Simulation summary

When Ga4As3N (space group P-43m) is calculated with PET-OMat-S (machine-learned potential), the volume is 20.2 Å³ per atom. We ran DFT-PBEsol on cubic CsCdCl3 (space group Pm-3m, cubic) and found that its volume is 28.3 Å³ per atom. Experiment gives it a volume of 28.12 Å³/atom (diffraction). We ran vdW-DF3-opt1 on cubic BaSrScSbO6 (space group F-43m, cubic) and found that its mean electron effective mass is 0.58 electron masses. When YAlHfN2 (space group C2/m) is calculated with optB86b-vdW, the density of states within about 0.4 eV of the Fermi level is 0.416 states/eV per atom. When orthorhombic Mn2InGa2 (space group Cmmm, orthorhombic) is calculated with PET-OMat-S (machine-learned potential) (remark: not the ground state; without LO-TO splitting), the highest zone-center phonon frequency is 242 cm⁻¹. When Ca2AgGa (space group P4/mmm) is calculated with DFT-PBEsol, the formation energy is -0.37 eV per atom. When Ag4Ge2S4TeSe (space group Cm) is calculated with DFT-PBEsol, the formation energy is -0.18 eV per atom. When orthorhombic Cs2MgBrClI2 (space group Immm, orthorhombic) is calculated with r2SCAN+D4, the volume is 38.4 Å³ per atom.